First-principles data

formula  space group  theory  volume [Å3/atom]  experiment
thulium orthoferrite  Pnma, no. 62  PBE0  11  volume = 11.10 Å³/atom (diffraction)
orthorhombic perovskite neodymium gallium oxide  -  BEEF-vdW  12  volume = 11.44 Å³/atom (diffraction)